- ZrNbC [P-3m1], pressure: 2.5 GPa: HSE06 computed E_gap 0.00 eV
- Sn₆H₁₆O₄P₂ [P-1]: HSE06+D3(BJ) computed lowest direct bandgap 3.107 eV, hole effective mass (harmonic mean over directions) 1.410 m₀
- WSiO₄ [Pmmm], Pmm2 site ordering, fraction of unlike pairs = 50%: vdW-DF (remark: doubtful: it includes the strain energy of another functional's geometry) formation enthalpy -2.14 eV per atom
- β-PbO, uniaxial strain ε = -1.6% along [001]: HSE06+D3 computed lowest direct bandgap 3.458 eV, energy difference ΔE with respect to the unstrained lattice 1.455 meV/atom, longitudinal stress in uniaxial tension (+) or compression (−) -1.385 GPa; vs observed: unstrained PbO (P4/nmm): smallest direct gap 2.84 eV (300 K, optical absorption)
- RuCu₃Ga₅ [I-4m2], pressure: 5 GPa: WC (remark: doubtful) density of states N(E) averaged over approximately EF ± 0.2 eV 0.423 states/eV per atom
- MgGd₃O [R-3m]: PBEsol θD from the mean sound velocity 277.1 K
- AuNiF₆ [R-3]: HSE06 net magnetization 0.12 μB/atom
- NiAgPd₂In₂ [P3m1]: HSE06 formation enthalpy -0.42 eV per atom
- MgSiSbAs [I212121]: r2SCAN computed E_gap 1.01 eV
- C₆H₂Br₄ [P2₁/c]: PBEsol+D3(BJ) (remark: doubtful: it includes the strain energy of another functional's geometry) formation enthalpy 0.00 eV per atom
- Ba₂SrZr₂PbO₉ [P-3m1]: PBEsol volume 14.7 Å^3/atom
- Pb3Mg2S5 [I4/mmm], on the lattice of Pb3Cd2S5: vdW-DF2 computed E_gap 0.94 eV
- Cl [Cmce], +2.25% strain along the [100] axis, no transverse cell relaxation: r²SCAN+D3(BJ) hole effective mass (harmonic mean over directions) 3.695 m₀
- ZrVS3Se [Pm]: r2SCAN net magnetization 0.17 μB/atom
- NiCoGe [P63/mmc]: WC density of states N(E) averaged over approximately EF ± 0.2 eV 0.820 states/eV per atom
- Ti₂Si₂MoC₅ [P3m1]: PET-OMat-S (machine-learned potential) volume 12.1 Å^3/atom
- LiSb3O4Br2 [Amm2]: r²SCAN+D4+SOC volume 17.3 Å^3/atom
- C₁₄H₂₀AgF₁₂N₂O₂ [P2/c]: r²SCAN+D3(BJ) (remark: doubtful: the cells may be in different spin or electronic states, so their differences needn't come from the stated change) computed E_gap 0.00 eV
- BaGa₂B₂S₇ [R32]: TM formation enthalpy -0.74 eV per atom
- CaCoNiSi₂ [I-4m2]: SCAN computed E_gap 0.00 eV
- C₆H₃F₃ [C2/c], pressure: 1.5 GPa: HSE06+D3(BJ) computed lowest direct bandgap 5.597 eV
- In₂Al₄N₃P₃ [P3m1], in the unit cell of In₂Al₄N₃As₃: r2SCAN avg. NN distance rNN 2.145 Å, mean distance between the P site and its first-shell neighbors 2.373 Å
- MnFe₂Pt₂Pd₅ [P4mm], -2.4% equibiaxial strain in (001): PBEsol (remark: doubtful) density of states N(E) averaged over approximately EF ± 0.2 eV 1.028 states/eV per atom, electron spin polarization in an energy window around EF -22.00 %, energy difference ΔE with respect to the unstrained lattice 13.58 meV/atom
- EuPd3B [Pm-3m]: PBEsol volume 15.8 Å^3/atom; vs observed: volume 14.78 Å³/atom (diffraction)
- AgHF2 [P63/mmc], +2.4% biaxial strain in the (0001) plane, other dimensions held: PBEsol computed lowest direct bandgap 1.482 eV
- MgNbOsAl [F-43m]: vdW-DF computed lowest direct bandgap 0.990 eV
- Mn₃FeGe₂F₁₂ [C2], in the unit cell of Mn₃FeSn₂F₁₂: rev-vdW-DF2+U maximum atom-resolved spin moment 4.676 μ_B
- LiNi₂ [Pnma], in the unit cell of MgNi₂: HSE12s net magnetization 0.67 μB/atom
- AuNiIn₂ [P3m1]: PBEsol density of states N(E) averaged over approximately EF ± 0.2 eV 0.496 states/eV per atom, ⟨vF⟩ 5.585 10⁵ m/s
- PtSe₂ [P6₃/mmc]: rev-vdW-DF2 formation enthalpy 0.01 eV per atom
- Ca3WO6 [P21/c], at 3 GPa: r2SCAN volume 12.7 Å^3/atom; vs observed: Ca3WO6 (P21/c) at ambient pressure: volume 12.91 Å³/atom (diffraction)
- cubic perovskite KNbO₃, uniaxial strain ε = +0.5% along [001]: PBEsol (remark: doubtful: two programs disagree under PBEsol) k (193 nm) 0.568